Calculated properties

intermetallic HfIr5Al4 (No. 123), uniaxially strained by +0.75% along [001] by mBEEF → density of states within about 0.2 eV of the Fermi level 0.192 states/eV per atom, energy relative to the unstrained cell 0.633 meV/atom, uniaxial stress, positive in tension 2.125 GPa
intermetallic Ta3Nb2Rh (No. 123), -1.5% (001) biaxial strain by r²SCAN → density of states within about 0.2 eV of the Fermi level 0.803 states/eV per atom, energy relative to the unstrained cell 7.811 meV/atom, mean in-plane stress, positive in tension -4.838 GPa
Zr2AgNi3In2 (P-4m2), +3% uniaxial strain along [001] by rev-vdW-DF2 → density of states within about 0.2 eV of the Fermi level 0.683 states/eV per atom
Rh2CoSn (I4/mmm) by LDA → density of states within about 0.2 eV of the Fermi level 1.015 states/eV per atom, mean Fermi velocity 2.633 10⁵ m/s, spin polarisation near the Fermi level -42.50 %, largest spin moment on one atom 1.601 μB, magnetocrystalline anisotropy (positive for an easy axis) -0.137 meV/atom, magnetocrystalline anisotropy per volume (positive for an easy axis) -1.578 MJ/m³
L12 Rh3V, +2.4% (111) biaxial strain by TPSS → density of states within about 0.2 eV of the Fermi level 0.631 states/eV per atom, mean Fermi velocity 4.613 10⁵ m/s, energy relative to the unstrained cell 27.52 meV/atom, mean in-plane stress, positive in tension 13.12 GPa
lanthanum manganese germanide LaMnGe (No. 129) by GGA-PBEsol → density of states within about 0.2 eV of the Fermi level 0.821 states/eV per atom, spin polarisation near the Fermi level -70.80 %, largest spin moment on one atom 1.990 μB, magnetocrystalline anisotropy (positive for an easy axis) 0.214 meV/atom, magnetocrystalline anisotropy per volume (positive for an easy axis) 1.677 MJ/m³, orbital moment of the most magnetic element 0.015 μB; vs lab value: ordered moment = 2.41 μB (for Mn, 280 K, neutron powder diffraction)
Ge2Te3 (No. 162), under uniaxial strain of +1.5% in the [0001] direction, other dimensions fixed by HSE06 → density of states within about 0.2 eV of the Fermi level 0.308 states/eV per atom
intermetallic Ta4IrCu3 (No. 47), uniaxially strained by +0.75% along [010] by rev-vdW-DF2 → density of states within about 0.2 eV of the Fermi level 0.752 states/eV per atom
intermetallic Ag8Tl (No. 139) by r2SCAN+rVV10 (remark: doubtful: the k-mesh, or the interpolation on it, may be too coarse) → density of states within about 0.2 eV of the Fermi level 0.257 states/eV per atom
ScAgNiGa (P-3m1) by TM → density of states within about 0.2 eV of the Fermi level 0.529 states/eV per atom
ReW2SSe5 (No. 8), -1.5% (001) biaxial strain by LDA → density of states within about 0.2 eV of the Fermi level 0.379 states/eV per atom
Au4Mg3 (Immm), on the lattice of Au4Ag3 by optB88-vdW → density of states within about 0.2 eV of the Fermi level 0.270 states/eV per atom